| Compound | Symmetry | experiment | Theory | Remark | Maximum zone-center phonon frequency (no LO-TO splitting) [cm⁻¹] |
|---|---|---|---|---|---|
| triclinic LaSe2F | P-1 | - | DFT-r2SCAN | without LO-TO splitting | 349 |
| tetragonal Ba4Ga4SnSe12 | P-42_1c | - | r2SCAN+rVV10 | without LO-TO splitting | 285 |
| MgMo2O2(PO4)2 | P-1 | - | r2SCAN+U | without LO-TO splitting | 1100 |
| monoclinic Zr2(PO4)2(SeO4) | Cc | - | DFT-r2SCAN | has imaginary modes; without LO-TO splitting | 1188 |
| hexagonal U2OsAl3 | P6_3/mmc | - | DFT-r2SCAN | without LO-TO splitting | 427 |
| orthorhombic WOF3 | P2_12_12_1 | - | r2SCAN+U | without LO-TO splitting | 919 |
| rhombohedral Cr2Ta2O11 | R-3m | - | r2SCAN+rVV10 | has imaginary modes; without LO-TO splitting | 1091 |
| orthorhombic AgAuF3 | Pmmn | - | DFT-r2SCAN | has imaginary modes; without LO-TO splitting | 502 |
| trigonal HfTaMoO6 | P-31c | - | r2SCAN+U | without LO-TO splitting | 748 |
| Ba2NiWO6 | Fm-3m | highest zone-centre phonon 816 cm⁻¹ (powder, Raman) | r2SCAN+U | without LO-TO splitting | 814 |
| laurionite (Pb(OH)Cl) | - | highest zone-centre phonon 3506 cm⁻¹ (Raman microscopy) | DFT-r2SCAN | without LO-TO splitting | 3750 |
| tetragonal Rb3CrF7 | P4/mbm | - | r2SCAN+U | without LO-TO splitting | 645 |
| tetragonal LiBeP | P4/nmm | - | DFT-r2SCAN | without LO-TO splitting | 632 |
| tetragonal K2PtBr4 | P4/mmm | highest zone-centre phonon 232 cm⁻¹ (powder, far-infrared transmission) | r2SCAN+rVV10 | without LO-TO splitting | 228 |
| Cu2VO5 | Pnnm | - | DFT-r2SCAN | has imaginary modes; without LO-TO splitting | 905 |
| monoclinic BaAg2GeSeS3 | Cm | - | r2SCAN+rVV10 | has imaginary modes; without LO-TO splitting | 391 |
| CaNiIn2 | Cmcm | - | DFT-r2SCAN | without LO-TO splitting | 191 |
| monoclinic Sr3MoN4 | C2/c | - | DFT-r2SCAN | without LO-TO splitting | 870 |
| orthorhombic Sr2SnS3F2 | Pnma | - | DFT-r2SCAN | without LO-TO splitting | 426 |
| triclinic Tl2Zn(H2P2O7)2·2H2O | P-1 | - | DFT-r2SCAN | without LO-TO splitting | 3420 |
| monoclinic BaSr2Mn2Si4O14 | C2 | - | r2SCAN+U | without LO-TO splitting | 1031 |
| cubic Si(CN2)2 | Pn-3m | - | DFT-r2SCAN | has imaginary modes; without LO-TO splitting | 2459 |
| HfTi3N4 | Pm-3m | - | DFT-r2SCAN | without LO-TO splitting | 625 |
| tetragonal RhHg2 | P4/mmm | - | DFT-r2SCAN | without LO-TO splitting | 198 |
| monoclinic CsAg3S2 | C2/m | - | DFT-r2SCAN | without LO-TO splitting | 272 |
| K2LiTiAs2 | Ibam | - | r2SCAN+rVV10 | without LO-TO splitting | 346 |
| orthorhombic BaAg2TiS4 | I222 | - | DFT-r2SCAN | without LO-TO splitting | 409 |
| monoclinic RbCdPO4 | P2_1/m | - | DFT-r2SCAN | without LO-TO splitting | 1051 |
| Cr5Si3 | I4/mcm | - | DFT-r2SCAN | without LO-TO splitting | 563 |
| monoclinic Ba2Ag2F7 | C2/m | - | DFT-r2SCAN | has imaginary modes; without LO-TO splitting | 360 |
| hexagonal Mn3CrO8 | P6_3mc | - | r2SCAN+U | without LO-TO splitting | 715 |
| monoclinic Sr3TiV2O9 | C2 | - | r2SCAN+U | without LO-TO splitting | 819 |